Calculated properties

CeHI2 in R3m by rVV10 -> volume per atom 29.3 Å^3/atom
Sc4PAsBi2 in P2/m, P2/m order with 46% unlike pairs by r2SCAN -> volume per atom 23.2 Å^3/atom
RbBiCl6 in R-3m by PET-OMat-S (machine-learned potential) -> volume per atom 36.3 Å^3/atom
SrPd2Sn2 in P4/nmm by r2SCAN -> volume per atom 23.3 Å^3/atom
C3H12GaN in R3m, at a pressure of 2 GPa by HSE06+D3 -> volume per atom 8.1 Å^3/atom [experiment: C3H12GaN (R3m) at ambient pressure: volume 9.78 Å³/atom (150 K, diffraction)]
K2NiCl4 in I4/mmm by PBEsol (remark: doubtful) -> volume per atom 24.0 Å^3/atom
Mg2RuH6 in Fm-3m, +2% axial strain in the [111] direction by MACE-MPA-0 (machine-learned potential) -> volume per atom 8.3 Å^3/atom
chalcopyrite CuGaTe2 in I-42d by LDA -> volume per atom 25.9 Å^3/atom
Cs3BiO4 in Imm2 by HSE06 -> volume per atom 28.7 Å^3/atom
Pd7Ag4 in C2/m by r2SCAN -> volume per atom 15.7 Å^3/atom
TiB in Pnma, +2.4% biaxial strain in the (010) plane by HSE06 -> volume per atom 10.9 Å^3/atom [experiment: unstrained TiB (Pnma): volume 10.67 Å³/atom (diffraction)]
ScPO4 in P6222 by HSE06 -> volume per atom 17.8 Å^3/atom [experiment: ScPO4 (I41/amd): volume 10.50 Å³/atom (diffraction)]